Compound & Space group & System & Method & Volume [Å³/atom] & measured \\
\hline
rock-salt yttrium monoselenide & - & (001) plane strained biaxially by +2.4% & PBEsol & 24.0 & unstrained YSe (Fm-3m): volume 23.19 Å³/atom (diffraction) \\
intermetallic NiFe & Pmmn & - & PET-OMat-S (machine-learned potential) & 11.2 & NiFe (P4/mmm): volume 11.49 Å³/atom (diffraction) \\
ferric oxide (Fe$_2$O$_3$) & R-3c & (0001) plane strained biaxially by -3% & MACE-MPA-0 (machine-learned potential) & 10.5 & unstrained Fe2O3 (C2/c): volume 10.07 Å³/atom (293 K, diffraction) \\
Eu2Pd5Ge4 & Cmce & - & PBE+U & 20.3 & - \\